compound	space group	method	volume [Å³/atom]	experiment
perovskite CaMnO$_3$	Pnma	r²SCAN+U+rVV10	10	-
chalcopyrite CuBSe$_2$	-	HSE06	17	-
orthorhombic Mg$_{16}$Zn$_{16}$TeS$_{31}$	Imm2	r²SCANh	21	-
trigonal Ta$_3$VCr$_7$Al	P3m1	r2SCAN	14	-
orthorhombic RhAs	Pnma	PBEsol	15	volume 15.09 Å³/atom (diffraction)
cubic ThRu$_3$C	Pm-3m	r²SCAN+rVV10	15	-
calciotantite (CaTa$_4$O$_{11}$)	-	r2SCAN	13	volume 12.81 Å³/atom (diffraction)
orthorhombic Ba$_2$LaCu$_3$O$_7$	Pmmm	r²SCAN+rVV10	14	-
LaAg4Ga2	Cmmm	r2SCAN	20	-
monoclinic Au$_2$InAl	P2$_1$/m	r2SCAN	19	-
triclinic AgGe$_2$Si$_{21}$O$_{48}$	P1	r2SCAN	13	-
YbCu	Pnma	r²SCAN+rVV10	21	volume 23.21 Å³/atom (diffraction)
Sr5Nb5O17	Pnnm	r2SCAN	14	volume 13.62 Å³/atom (295 K, diffraction)
monoclinic La$_7$Ag$_8$ZrO$_{16}$	Cm	r2SCAN	19	-
monoclinic ScMo$_2$O$_6$	P2$_1$/c	r2SCAN	11	-
Sr3FeN3	P63/m	r2SCAN	19	-
hexagonal Mg$_3$Pt	P6$_3$/mmc	r2SCAN	19	volume 18.87 Å³/atom (diffraction)
monoclinic PuCoSi$_2$	P2$_1$/m	r2SCAN	16	-
tetragonal CuCd$_2$InS$_4$	I-42m	r2SCAN	23	-
tetragonal Y$_5$SbTe$_4$	I4/m	r²SCAN+rVV10	29	-
tetragonal W$_2$B	I4/mcm	PBEsol	12	volume 12.26 Å³/atom (diffraction)
orthorhombic Cu$_{16}$Cd$_7$CrSn$_8$Te$_{16}$S$_{16}$	Fmm2	r²SCAN+rVV10	25	-
tetragonal SrPtBi$_2$	P4/nmm	r²SCAN+rVV10	28	-
trigonal PrIrCl	P-3m1	r²SCAN+D4	27	-